{"formula": "Ti2NbVO8", "sg": "C2/m", "xc": "DFT (LDA)", "atomic volume [Å^3/atom]": 10}
{"formula": "monoclinic aluminum niobate", "case": "-1.5% biaxial strain parallel to (001)", "xc": "r2SCAN+rVV10", "atomic volume [Å^3/atom]": 11}
{"formula": "FeB-type titanium monosilicide", "sg": "Pnma", "case": "under uniaxial strain of +1.6% in the [010] direction", "xc": "AM05", "atomic volume [Å^3/atom]": 15}
{"formula": "tetragonal Ruddlesden-Popper Hf₂Sr₃O₇", "case": "+0.8% biaxial strain parallel to (001)", "xc": "DFT (r2SCAN)", "atomic volume [Å^3/atom]": 15}
{"formula": "niobium tetratelluride", "sg": "P4/mcc", "xc": "DFT-PBE", "atomic volume [Å^3/atom]": 30, "observed": "volume = 28.88 Å³/atom (diffraction)"}
{"formula": "AlIr intermetallic", "sg": "R3̄m", "xc": "DFT (LDA)", "atomic volume [Å^3/atom]": 14}
{"formula": "strontium aluminum tin oxide SrAl₂SnO₆", "sg": "I4̄2m", "xc": "DFT (LDA)", "atomic volume [Å^3/atom]": 10}
{"formula": "Pt3ISn2N", "sg": "R3m", "xc": "DFT-PBEsol", "atomic volume [Å^3/atom]": 21}
{"formula": "lead iron niobium oxide Pb₂FeNbO₆", "sg": "P4/mmm", "xc": "DFT-PBEsol", "atomic volume [Å^3/atom]": 12}
{"formula": "molybdenum tungsten oxide MoWO₅", "sg": "I4mm", "xc": "DFT (r2SCAN)", "atomic volume [Å^3/atom]": 18}
{"formula": "zirconium niobium nitride ZrNb₅N₆", "sg": "R32", "case": "under 1.5 GPa", "xc": "DFT-PBEsol", "atomic volume [Å^3/atom]": 11}
{"formula": "indium aluminum oxide InAlO₃", "sg": "Imma", "xc": "DFT-PBE", "atomic volume [Å^3/atom]": 10}